When tetragonal Cs2RbTaO8 (I-42m) (biaxial ε_∥ = +2%, (001) plane) is calculated with LDA, the lattice constant a is 7.349 Å, the lattice constant c is 7.600 Å, the density is 5.341 g/cm³, the mean distance to the nearest neighbour is 1.856 Å, the shortest distance from Cs to its first shell of neighbours is 2.916 Å and the longest distance from Cs to its first shell of neighbours is 3.368 Å. We ran PBEsol on orthorhombic CoCu3 (Cmmm) (biaxial ε_∥ = -1.5%, (001) plane) and found that its lattice constant a is 4.966 Å, its lattice constant b is 7.076 Å, its lattice constant c is 2.473 Å, its density is 9.536 g/cm³, its mean distance to the nearest neighbour is 2.473 Å and its shortest distance from Cu to its first shell of neighbours is 2.473 Å. When a 2D sheet of WMoSe4 is calculated with PBE, the lattice constant a is 3.320 Å, the lattice constant b is 5.751 Å, the mean distance to the nearest neighbour is 2.543 Å and the height between the outermost atoms is 3.348 Å. When Sc2O2Se (I4/mmm) is calculated with PBEsol, the lattice constant a is 3.584 Å, the lattice constant c is 11.22 Å, the density is 4.630 g/cm³, the mean distance to the nearest neighbour is 2.267 Å, the shortest distance from Sc to its first shell of neighbours is 2.058 Å and the longest distance from Sc to its first shell of neighbours is 2.058 Å. In experiments on NiMn (Pm-3m), a = 2.98 Å (diffraction). When B2 NiMn (Pm-3m) is calculated with PBEsol, the lattice constant a is 2.874 Å, the density is 7.945 g/cm³, the mean distance to the nearest neighbour is 2.489 Å, the shortest distance from Ni to its first shell of neighbours is 2.489 Å and the longest distance from Ni to its first shell of neighbours is 2.489 Å. We ran PBEsol on tetragonal SnSi2 (I4/mmm) (biaxial ε_∥ = -0.75%, (110) plane) and found that its lattice constant a is 3.325 Å, its lattice constant c is 10.09 Å, its density is 5.207 g/cm³, its mean distance to the nearest neighbour is 2.658 Å, its shortest distance from Si to its first shell of neighbours is 2.504 Å and its longest distance from Si to its first shell of neighbours is 2.524 Å. We ran PBE on monoclinic LuScTa2Se8 (Cm) and found that its lattice constant a is 19.30 Å, its lattice constant b is 5.021 Å, its lattice constant c is 6.853 Å, its density is 6.077 g/cm³, its mean distance to the nearest neighbour is 2.526 Å and its β of the conventional cell is 93.28 °. Experiment gives TiO2 (Pbcn) a = 4.531, b = 5.501, c = 4.906 Å (powder, on the paper's own axes). Experiment gives unstrained TiO2 (srilankite, Pbcn) a density of 4.37 g/cm³. When TiO2-II (Pbcn) (-1% uniaxial deformation along [001]) is calculated with LDA, the lattice constant a is 4.525 Å, the lattice constant b is 5.457 Å, the lattice constant c is 4.805 Å, the density is 4.471 g/cm³, the mean distance to the nearest neighbour is 1.860 Å and the shortest distance from O to its first shell of neighbours is 1.860 Å. When monoclinic Co2InBi (P21) (P = 4 GPa) is calculated with PBE, the lattice constant a is 5.067 Å, the lattice constant b is 5.059 Å, the lattice constant c is 5.119 Å, the density is 11.19 g/cm³ and the mean distance to the nearest neighbour is 2.598 Å. When IrPd3Si4 (Pm) is calculated with PBE, the lattice constant a is 5.594 Å, the lattice constant b is 3.466 Å, the lattice constant c is 6.149 Å, the density is 8.689 g/cm³, the mean distance to the nearest neighbour is 2.432 Å and the β of the conventional cell is 90.29 °. We ran PBE+U on orthorhombic Ba2Cr2O5 (Pbam) and found that its lattice constant a is 5.804 Å, its lattice constant b is 11.41 Å and its lattice constant c is 3.992 Å. We ran PBEsol on monoclinic Ge2Sb2Se2Te3 (Cm) (biaxial ε_∥ = +1.2%, (001) plane) and found that its lattice constant a is 13.23 Å, its lattice constant b is 5.908 Å, its lattice constant c is 9.335 Å, its density is 6.028 g/cm³, its mean distance to the nearest neighbour is 2.751 Å and its shortest distance from Sb to its first shell of neighbours is 2.839 Å.